| Crystal | Space group | Case | Method | Result | measured |
|---|---|---|---|---|---|
| FeSi-type ruthenium monosilicide | #198 | - | DFT-PBE | calculated band gap 0.23 eV | band gap 0.31 eV (activated resistivity) |
| rhombohedral Ir$_{2}$La$_{3}$ | #148 | - | DFT-PBEsol | volume 25.5 Å³ per atom | - |
| monoclinic Ni$_{4}$Si$_{3}$Ge | #6 | ε = +3% along [100], all other strain components zero | PET-MAD-S 1.6 (machine-learned potential) | energy relative to the unstrained cell 7.835 meV/atom; uniaxial stress, positive in tension 6.630 GPa | - |
| tetragonal NbZr$_{2}$AlO$_{8}$ | #82 | -3% uniaxial deformation along [001] | DFT-r2SCAN | mean electron effective mass 1.38 electron masses | - |
| orthorhombic SnGeSe$_{2}$ | #36 | (100) biaxial strain, ε = +1.6% | HSE06@PBE | calculated smallest direct gap 0.489 eV | - |
| orthorhombic AgCo$_{9}$ | #38 | - | EAM (force field) | bulk modulus 175 GPa | - |
| aluminium arsenide (AlAs) | - | -3% equibiaxial strain in (001), other strain components zero | DFT-PBE | energy relative to the unstrained cell 21.82 meV/atom; mean in-plane stress, positive in tension -5.230 GPa | - |
| rhombohedral NbBSi$_{2}$ | #160 | (0001) biaxial strain, ε = -1.5% | DFT-PBEsol | density of states within about 0.2 eV of the Fermi level 0.387 states/eV per atom; mean Fermi velocity 5.502 10⁵ m/s; energy relative to the unstrained cell 5.974 meV/atom; mean in-plane stress, positive in tension -4.548 GPa | - |